* D022 TaAl$_{3}$ (I4/mmm), uniaxial strain ∥ [110]: +2%: LDA V/N 15.4 Å³/atom; vs lab value: unstrained TaAl3 (I4/mmm): volume 15.75 Å³/atom (293 K, diffraction)
* TaW2N3 (Amm2): revPBE electronic density of states near the Fermi level (within about 0.2 eV) 0.446 states/eV per atom
* Sn$_{2}$SiGeO$_{8}$ (Cmmm), under 2 GPa: SevenNet-0 (machine-learned potential) V/N 10.6 Å³/atom
* Li6CuAl (P-6m2): PET-OMAD-S (machine-learned potential) E$_{f}$ 0.00 eV atom⁻¹